According to PBE+D3(BJ), TiSSe (P-3m1) has a bulk modulus K of 45 GPa.
At the PET-OMat-S (machine-learned potential) level, trigonal MnCdZn₂O₄ (P3m1, trigonal) shows a bulk modulus K of 108 GPa.
According to Stillinger-Weber (force field), Cd7Se2Te5 (R3m) has a bulk modulus K of 46 GPa.
According to MACE-MPA-0 (machine-learned potential), InGa4AlN6 (Cm) has a bulk modulus K of 155 GPa.
At the PET-OMAD-S (machine-learned potential) level, Y2Ga2AlN5 (I-4m2) shows a bulk modulus K of 148 GPa.
At the GFN1-xTB (tight binding) level, tetragonal Al₄P₂AsSb (P4̄2m, tetragonal) shows a bulk modulus K of 61 GPa.
At the PET-OMAD-S (machine-learned potential) level, ZrSn2PtS8 (C2/m) shows a bulk modulus K of 38 GPa.
At the PBEsol level, In2GaAs3 (P3m1) shows a bulk modulus K of 59 GPa.
According to LDA, rhombohedral InGa₂AlO₆ (R3, rhombohedral) has a bulk modulus K of 222 GPa.
As measured, CuInSe2 (I-42d) has a bulk modulus of 75 GPa. According to r²SCAN+D4, hexagonal CuInSe₂ (P6₃/mmc, hexagonal) has a bulk modulus K of 56 GPa.
According to SevenNet-l3i5 (machine-learned potential), monoclinic CaGa₂Al₂ (C2/m, monoclinic) has a bulk modulus K of 55 GPa.
At the LDA level, PtPb2 (I4/mcm) shows a bulk modulus K of 96 GPa.
At the PET-OMat-S (machine-learned potential) level, monoclinic IrNi₂GeSi₂ (Pm, monoclinic) shows a bulk modulus K of 173 GPa.
According to MACE-MPA-0 (machine-learned potential), trigonal InGa₂Al₃As₆ (P31m, trigonal) has a bulk modulus K of 68 GPa.
At the r²SCAN level, orthorhombic SiGe (Pmma, orthorhombic) shows a bulk modulus K of 86 GPa.
As measured, unstrained WSe2 (P63/mmc) has a bulk modulus of 72 GPa. At the rev-vdW-DF2 level, rhombohedral WSe₂ (R3m, rhombohedral) (fixed WS₂ cell) shows a bulk modulus K of 116 GPa.
When SiC (phase not stated) is measured, the bulk modulus is 224 GPa. At the non-SCC DFTB (tight binding) level, hexagonal SiC (P6̄m2, hexagonal) (remark: doubtful: the cell is unstable against strain in DFT) shows a bulk modulus K of 480 GPa.
According to PET-OMat-S+D3(BJ) (machine-learned potential), monoclinic YInAlN₃ (C2/m, monoclinic) has a bulk modulus K of 183 GPa.
According to PBEsol, monoclinic RuFeS₄ (P2/m, monoclinic) has a bulk modulus K of 175 GPa.
As measured, CoAl (Pm-3m) has a bulk modulus of 162 GPa. At the SevenNet-0 (machine-learned potential) level, B2 CoAl (Pm-3m) shows a bulk modulus K of 193 GPa.
According to PBE+D4, orthorhombic BaInO₂I (Cmcm, orthorhombic) has a bulk modulus K of 34 GPa.
According to PBE, trigonal Ag₂ScAlO₄ (P3̄m1, trigonal) has a bulk modulus K of 134 GPa.
Experimentally, unstrained KBr (NaCl structure, Fm-3m) has a bulk modulus of 14.8 GPa (298 K, adiabatic). According to r²SCAN, KBr (Fm-3m) (on the lattice of KI) has a bulk modulus K of 5 GPa.
According to MACE-MPA-0 (machine-learned potential), orthorhombic TiWAl₂Ni₂ (Imm2, orthorhombic) has a bulk modulus K of 204 GPa.
According to PBE, TiRuIrAl (P4mm) has a bulk modulus K of 218 GPa.
According to PET-OMat-S (machine-learned potential), Mg2Zn4S3Te3 (P3m1) has a bulk modulus K of 48 GPa.
According to PBE, cubic NiCuAl (F4̄3m, cubic) has a bulk modulus K of 113 GPa.
According to LDA, HfPI (P3m1) has a bulk modulus K of 35 GPa.
At the rVV10 level, trigonal SnGeS₂Se₂ (P3m1, trigonal) shows a bulk modulus K of 36 GPa.
At the SevenNet-l3i5 (machine-learned potential) level, tetragonal Pb₃SnSTe₃ (P4/mmm, tetragonal) shows a bulk modulus K of 39 GPa.
According to PBE, tetragonal Pb₂ZrSnO₆ (P4/mmm, tetragonal) has a bulk modulus K of 153 GPa.
Experimentally, Ir (Fm-3m) has a bulk modulus of 355 GPa. At the LDA level, fcc Ir shows a bulk modulus K of 406 GPa.